* KV3Sb5 in P6/mmm, hexagonal, gallium replacing antimony (6-fold site), site fraction 1/15: r2SCAN meta-GGA density of states within about 0.4 eV of the Fermi level 0.519 states/eV per atom
* La3Y5S8 in R-3m, rhombohedral, neutral vacancy on the yttrium sublattice (site 2 of 3), 32-atom supercell, elemental reference states: BEEF-vdW (remark: doubtful: it includes the strain energy of another functional's geometry) defect formation energy 0.97 eV
* SrAl in Cmcm, neutral Al-on-Sr antisite, 32-atom cell, Al-rich: HSE06 hybrid DFT (remark: doubtful: it includes the strain energy of another functional's geometry) defect formation energy -0.18 eV
* Na6CdGe2 in C2/m, monoclinic, indium replacing cadmium, site fraction 1/4: r2SCAN meta-GGA substitution energy 0.18 eV
* MnFe2Ni4Ga in Amm2, orthorhombic: DFT (PBEsol) mean distance to the nearest neighbour 2.469 Å, lattice constant a 4.117 Å, lattice constant b 5.038 Å, lattice constant c 8.634 Å, mean distance from Fe to its 12 nearest neighbours 2.515 Å, mean distance from Ni to its 12 nearest neighbours 2.510 Å
* BaIrIn2 in Cmcm, orthorhombic, (001) facet, film thickness 16.1 Å: WC density of states within about 0.2 eV of the Fermi level 0.549 states/eV per atom
* Cd4Hg2Se3Te3 in P3m1, trigonal, neutral tellurium on the selenium site (site 1 of 3), 36-atom supercell, elemental reference states: r2SCAN meta-GGA defect formation energy 0.27 eV
* Sc4CSe3 in Cmmm: DFT (PBEsol) energy of formation -1.48 eV per atom
* Hf2CoSn in P21/m, monoclinic, (100) facet, film thickness 16.3 Å: r2SCAN+rVV10 work function 4.38 eV
* TiIn3 in I4/mmm, tetragonal, (100) facet, film thickness 4.2 Å: HISS (remark: doubtful) density of states within about 0.2 eV of the Fermi level 0.614 states/eV per atom
* infinite-layer BaCuO2, selenium replacing oxygen, site fraction 1/16: HSE06 hybrid DFT substitution energy 2.89 eV
* Mg2GeO4 in Fddd, orthorhombic, (001) facet, film thickness 13.5 Å: HSE06 hybrid DFT surface energy 1.10 J/m²
* W8Ru in I4/mmm, tetragonal: r2SCAN meta-GGA energy of formation 0.09 eV per atom
* Ga3Al2P5 in C2, monoclinic, antimony replacing phosphorus (site 3 of 3), site fraction 1/15: r2SCAN+SOC substitution energy 1.13 eV
* RhCo8 in I4/mmm, tetragonal: DFT (PBEsol) elastic constant C13 191.4 GPa, elastic constant C33 325.2 GPa, elastic constant C44 163.0 GPa, largest spin moment on one atom 1.691 μB, Poisson's ratio (Hill average) 0.292, longitudinal speed of sound in a polycrystal 6.352 km/s
* Ta6Ir5Ru3Al2 in I4mm, tetragonal: vdW-DF2 density of states within about 0.4 eV of the Fermi level 0.724 states/eV per atom
* Ni2AuGa in P4/mmm, tetragonal, zinc replacing gallium, site fraction 1/8: r2SCAN meta-GGA (remark: doubtful: the average over energy may be far from the value at the Fermi level itself, and can even change the other way) density of states within about 0.4 eV of the Fermi level 0.708 states/eV per atom
* rutile SnO2 in P42/mnm, tetragonal, tellurium replacing tin, site fraction 1/8: TM (remark: doubtful: it includes the strain energy of another functional's geometry) substitution energy 2.92 eV
* Ba2NiZn in R3m, rhombohedral: r2SCAN-L (remark: doubtful: it includes the strain energy of another functional's geometry) energy of formation -0.16 eV per atom
* Mo4BSi in P4/mcc, tetragonal, (101) facet, film thickness 9.2 Å: HSE06 hybrid DFT (remark: doubtful: it includes the strain energy of another functional's geometry) surface energy 2.72 J/m²
* Cd2Zn3Se2Te3 in Cm, monoclinic, (010) facet, film thickness 8.6 Å: r2SCAN meta-GGA surface energy 0.32 J/m²
* CaCo2B2N in I4/mmm, tetragonal: DFT-LDA (remark: doubtful: it includes the strain energy of another functional's geometry) energy of formation -0.76 eV per atom
* BaCaAu2 in Fm-3m, cubic: MS0 (remark: doubtful: it includes the strain energy of another functional's geometry) energy of formation -0.68 eV per atom
* Sc4Se3S3 in C2/m: GLLB-SC (remark: doubtful) mean electron mass 0.84 electron masses
* Sn2Si6C2Ge5P in P1, close pair: HSE06 hybrid DFT density of states within about 0.4 eV of the Fermi level 0.116 states/eV per atom
* MgSc2InN in P4/mmm, tetragonal, neutral indium on the scandium site, 30-atom simulation cell: HSE06 hybrid DFT density of states within about 0.4 eV of the Fermi level 0.142 states/eV per atom
* zircon ScVO4: r2SCANh calculated band gap 3.94 eV [expt.: optical gap 3.49 eV (77 K, lowest band of the luminescence excitation spectrum)]
* Y2IrIn in P4/mmm: DFT (PBEsol) mean Fermi velocity 4.862 10⁵ m/s, shear modulus (Hill average) 27.84 GPa, Young's modulus (Hill average) 75.27 GPa, elastic constant C11 117.6 GPa, elastic constant C12 69.93 GPa, elastic constant C13 78.69 GPa
* Cs2GeBr6 in Fm-3m, (110) surface, 15.1 Å film: PET-OMat-S (machine-learned potential) surface energy 0.06 J/m²
* Nb3Se in Pm-3n, cubic: GFN1-xTB (tight binding) density of states within about 0.4 eV of the Fermi level 2.518 states/eV per atom
* In6Al2P5Sb3 in Pm, Ga substituting for In (site 5 of 6), 1 in 12: HSE06 hybrid DFT calculated gap between filled and empty levels 0.197 eV
* NiCu6Zn in P4/mmm, tetragonal, silver replacing copper (site 1 of 2), site fraction 1/24: DFT (PBEsol) substitution energy 0.48 eV